First-principles data

* wurtzite BP, (10-10) face, thickness t = 11.0 Å: PBE+D3(BJ) electron affinity (EA) 4.47 eV
* PbFCl-type BaHCl, (100) face, thickness t = 11.1 Å: rSCAN electron affinity (EA) 1.07 eV
* anatase HfO₂, (001) face, thickness t = 5.3 Å: DFT-HSE06 electron affinity (EA) 1.78 eV; vs experiment: HfO2 (phase not stated): electron affinity 2.5 eV
* ZrSiO₄, slab cut parallel to the (001) plane, roughly 13 Å in thickness, outermost O sites occupied by Se: HSE06@PBE electron affinity (EA) 3.65 eV
* GaInO₃, slab cut parallel to the (100) plane, roughly 13 angstroms thick, using the ordered phase's crystallographic axes, outermost indium atoms replaced by gadolinium: DFT-r2SCAN electron affinity (EA) 3.89 eV
* Bi2Te2Se (R3m), sheet, 1 layer: DFT (LDA) (remark: doubtful) electron affinity (EA) 4.99 eV
* SnS2 (Fd-3m), (001) surface, 7.9 Å film: DFT-PBE electron affinity (EA) 5.06 eV; vs experiment: SnS2 (2H polytype, hexagonal layered, P-3m1): electron affinity 4.16 eV (single crystal, (001) face, 300 K, IPES and XPS secondary electron cut-off)
* Zn₂BeSSe₂ (P3m1), (11-20) face, thickness t = 9.5 Å: r2SCAN+D4 electron affinity (EA) 3.22 eV